First-principles data

Formula  Symmetry  System  Theory  Remark  Result  measured
In₂Ni₃S₂ shandite  -  -  LDA  -  ΔHf -0.53 eV per atom  -
TeZn  -  +1% biaxial (001) strain at constant perpendicular cell length  PET-OMAD-S (machine-learned potential)  -  E_strained − E_unstrained 1.841 meV/atom; average in-plane stress (tensile positive) 1.029 GPa  -
As₂Cd₂Sr  P3̄m1  lattice parameters set to BaCd₂As₂ values  PBEsol  -  average distance from each atom to its closest neighbor 2.843 angstrom; mean distance between the strontium site and the 6 closest atoms 3.238 angstrom  -
C  Fd3̄m  3 GPa  PET-OMAD-S (machine-learned potential)  -  VRH shear modulus G 476.1 GPa; Hill Young's modulus EH 1047 GPa; C11 975.9 GPa; C12 166.2 GPa; C44 530.6 GPa; Poisson's ratio νH in the Hill approximation 0.100  C (diamond, Fd-3m) at ambient pressure: shear modulus = 530 GPa, Young's modulus = 1141 GPa (natural diamond), C11 = 1079 GPa (single crystal, 298 K), C12 = 124 GPa (single crystal, 298 K, adiabatic), C44 = 550 GPa, Poisson's ratio = 0.07 (indenter)
Pd  -  2 GPa  PBE+SOC  -  electronic DOS in a window of about ±0.2 eV centered on the Fermi energy 2.053 states/eV per atom; Fermi velocity averaged over the Fermi surface 2.833 10⁵ m/s  -
NbW₄  R3̄m  -  PET-OMAD-S (machine-learned potential)  -  C44 103.8 GPa; Poisson's ratio νH in the Hill approximation 0.328; isotropic aggregate VP 4.844 km s⁻¹; speed of sound (shear waves, polycrystal) 2.453 km s⁻¹; Debye temperature from elastic constants 324.7 K  -
D022 Al₃Ti  I4/mmm  6 GPa  PBEsol  -  bulk elastic modulus 135 GPa  Al3Ti (tI8, I4/mmm) at ambient pressure: bulk modulus = 105.6 GPa (polycrystal, average of single-crystal constants)
Ag  -  -  RPBE  -  electronic DOS in a window of about ±0.2 eV centered on the Fermi energy 0.261 states/eV per atom; Fermi velocity averaged over the Fermi surface 14.28 10⁵ m/s  -
AlInP₂  P4̄m2  -  GW (G0W0@LDA)  -  calculated band gap 2.34 eV  Al0.5In0.5P (alloy, F-43m): smallest direct gap = 2.69 eV (film, 5 K)
Ba  Fm3̄m  -  PBE  -  atomic volume 63.9 Å³/atom  Ba (Im-3m): volume = 62.50 Å³/atom (5 K, diffraction)
AuCu3-type LaPd₃  -  -3.6% biaxial (001) strain at constant perpendicular cell length  PBEsol  doubtful  electronic DOS in a window of about ±0.2 eV centered on the Fermi energy 0.233 states/eV per atom  -
Nb₂TaTi  P4mm  lattice parameters set to TiTaW₂ values  PBE  -  electronic DOS in a window of about ±0.2 eV centered on the Fermi energy 1.554 states/eV per atom; Fermi velocity averaged over the Fermi surface 4.031 10⁵ m/s  -